First-principles data

Task: estimate the vdW-DF2 result for Cd3HgSTe3 (Amm2).
Answer: V/N 37.0 A^3/atom

Q: What does r²SCAN give for K2CdTiO4 (I-4)?
A: The m_e* is 0.69 m0.

Q: What does optB88-vdW give for marcasite-type N2Ru (at 3 GPa)?
A: The DOS within ~0.2 eV of E_F is 0.428 states/eV per atom.

Task: estimate the GGA-PBEsol result for ZnAl2SnP4 (I-42m).
Answer: Debye temperature derived from elastic moduli 417.0 K

Task: estimate the revTPSS result for Cl4Cu2Zn (P-42m).
Answer: m_e* 0.34 m0

Task: estimate the BEEF-vdW result for Ag4Al3 (Immm).
Answer: V/N 17.3 A^3/atom

Task: estimate the r²SCAN result for zinc blende SZn (F-43m) (biaxial ε_∥ = +2%, (110) plane).
Answer: theoretical energy band gap 2.46 eV
When unstrained SZn (sphalerite, F-43m) is measured, the band gap is 3.6 eV.

Q: What does GGA-PBEsol give for CuSc4Zr (P4/mmm) (remark: without LO-TO splitting)?
A: The highest optical phonon frequency at Γ is 205 cm^-1.

Task: estimate the PET-OMat-S (machine-learned potential) result for In2MgS4 (P-42m).
Answer: V/N 26.0 A^3/atom
When In2MgS4 (Fd-3m) is measured, the volume is 21.80 Å³/atom (diffraction).

Q: What does GGA-PBEsol give for Al2BGaN4 (I-42m) (biaxial ε_∥ = -3%, (001) plane)?
A: The zero-frequency electronic refractive index (directional average) is 2.271 and the birefringence (n_e − n_o) is -0.041.

Q: What does MS-B86bl give for Se6TaTe2Ti3 (P2/m) (in the Hf3TaSe6Te2 lattice)?
A: The DOS within ~0.4 eV of E_F is 0.506 states/eV per atom.

Q: What does TM give for B2 RuAl (Pm-3m) (+4.5% shear strain between [001] and [110])?
A: The DOS within ~0.2 eV of E_F is 0.784 states/eV per atom, the Fermi velocity averaged over the Fermi surface is 5.552 10⁵ m/s, the energy difference ΔE with respect to the unstrained lattice is 11.74 meV per atom and the shearing stress (τ) is 6.359 GPa.

Q: What does HSE give for CaO8SeZr2 (Cmmm)?
A: The formation energy from the elements is -2.40 eV/atom.

Q: What does PET-OMat-S (machine-learned potential) give for BaCs2SSe3Zn2 (Cm)?
A: The V/N is 34.5 A^3/atom.

Q: What does r²SCAN+rVV10 give for Ag2HgZrSTe3 (Cm)?
A: The theoretical minimum direct energy gap is 0.688 eV.

Task: estimate the rSCAN result for Al4P2AsSb (Pmm2).
Answer: theoretical minimum direct energy gap 1.022 eV

Q: What does GAM give for Sb2SnZn (I-42d) (biaxial ε_∥ = +0.75%, (110) plane)?
A: The lowest optical phonon frequency at Γ (imaginary shown as negative) is 49.51 cm^-1.

Q: What does SevenNet-0 (machine-learned potential) give for AgAuSe2Sr2Te4Y2 (Amm2)?
A: The max. Γ phonon freq. (computed cell) is 141.5 cm^-1 and the mixing enthalpy with respect to Cmcm SrYAuSeTe2 and Cmcm SrYAgSeTe2 is -1.878 meV per atom.

Q: What does GGA-PBEsol give for TiHf4AlC2 (P-6m2)?
A: The lowest optical phonon frequency at Γ (imaginary shown as negative) is 48.95 cm^-1.

Q: What does HSE give for VPd (Pmma) (+1.5% uniaxial strain along [100], other dimensions held) (remark: without LO-TO splitting)?
A: The highest optical phonon frequency at Γ is 223 cm^-1.

Q: What does r²SCAN+D3(BJ) give for AsGeRb (P3m1)?
A: The V/N is 28.5 A^3/atom.

Task: estimate the HSE result for EuSiZn (P63/mmc).
Answer: V/N 23.2 A^3/atom
When EuSiZn (P63/mmc) is measured, the volume is 23.02 Å³/atom (diffraction).

Task: estimate the WC result for Al2As2InP (I-4m2).
Answer: directionally averaged hole effective mass (harmonic mean) 0.196 m0

Q: What does HSE06+D3(BJ) give for C2HgN2 (I-42d) (at 1.5 GPa)?
A: The V/N is 18.3 A^3/atom.
When C2HgN2 (I-42d) at ambient pressure is measured, the volume is 20.90 Å³/atom (diffraction).

Q: What does GGA-PBEsol give for LaLuCu2O2Se2 (P4mm) (+2% biaxial strain in the (100) plane)?
A: The theoretical energy band gap is 0.85 eV.

Task: estimate the r²SCAN+rVV10 result for Co2GeMn (Fm-3m).
Answer: total magnetic moment per atom 1.25 μ_B/atom
Measurements on it find a saturation moment per atom of 1.267 μB (5 K, SQUID magnetometry).

Task: estimate the PET-OMat-S (machine-learned potential) result for AgGeInS4 (I-4).
Answer: formation energy from the elements -0.40 eV/atom

Q: What does MACE-MPA-0 (machine-learned potential) give for Ag2GaS4Y (I-4) (in the ScAg2GaS4 lattice) (remark: without LO-TO splitting)?
A: The highest optical phonon frequency at Γ is 332 cm^-1.

Q: What does r²SCAN give for GaMgRu (I4mm)?
A: The lowest optical phonon frequency at Γ (imaginary shown as negative) is 169.2 cm^-1.

Q: What does LDA give for AgCuGa (Cc)?
A: The DOS within ~0.2 eV of E_F is 0.284 states/eV per atom.

Q: What does PET-MAD-S 1.6 (machine-learned potential) give for Al4AsPSb2 (R3m) (remark: without LO-TO splitting)?
A: The highest optical phonon frequency at Γ is 421 cm^-1.

Task: estimate the GGA-PBEsol result for AgLaSb (P63/mmc).
Answer: formation energy from the elements -0.77 eV/atom